First-principles data

## Ba₆MgZnSe₈ [#155]
HISS+SOC results
B_0: 38 GPa

## TaZrCrMo₃ [#160]
PET-OMat-S (machine-learned potential) results
E_form: -0.05 eV atom⁻¹

## Mg₃GeO [#221]
SOGGA results
Hill shear modulus: 62.42 GPa
isotropic Young's modulus in the Voigt–Reuss–Hill (VRH) scheme: 149.6 GPa
second-order elastic constant C11: 165.0 GPa
second-order elastic constant C12: 41.56 GPa
second-order elastic constant C44: 62.89 GPa
Poisson's ratio (Voigt–Reuss–Hill average): 0.199

## Zr3GeO8 [P-43m]
PET-OMat-S+D3(BJ) (machine-learned potential) results
atomic volume: 10.9 A^3/atom
measured: Zr3GeO8 (I-42m): volume = 10.91 Å³/atom (diffraction)

## CuInAu₂Sn₂ [#160]
MACE-MPA-0 (machine-learned potential) results
remark: without LO-TO splitting
highest-frequency Γ mode without LO–TO splitting: 147 1/cm

## L12 Pt₃Al
HSE results
lowest optical-branch frequency at the BZ center (negative for an imaginary mode): 105.8 1/cm

## TiAuCuZn [#216]
DFT-LDA results
DOS within ~0.2 eV of E_F: 0.425 states/eV per atom
Fermi velocity averaged over the Fermi surface: 3.989 10⁵ m/s

## Rh2PdAl [I4/mmm]
r²SCAN results
E_form: -0.44 eV atom⁻¹

## Zn₄SSe₂Te [#121], -3% uniaxial strain along [001], other dimensions held
Stillinger-Weber (force field) results
E(ε) − E(0): 7.717 meV per atom
σ (uniaxial, tension positive): -3.550 GPa

## Cs4BeAs2 [R-3m]
PET-OMat-S (machine-learned potential) results
B_0: 11 GPa

## Ag₂In₂Se₃S [#6], -1% uniaxial strain along [010]
GGA-PBEsol results
lowest optical-branch frequency at the BZ center (negative for an imaginary mode): 19.83 1/cm

## LuGa₄N₅ [#87]
GGA-PBEsol results
E_form: -0.46 eV atom⁻¹